NaMnVO4 (Pnma): theory against experiment

Volume
- expt.: 12.49 Å³/atom (293 K, diffraction)
- calculated, r²SCAN+U+rVV10: 12.2 Å³/atom
- calculated, PBE+U: 13.02 Å³/atom
- calculated, r²SCAN+rVV10: 12.04 Å³/atom
- calculated, r²SCAN+U: 12.37 Å³/atom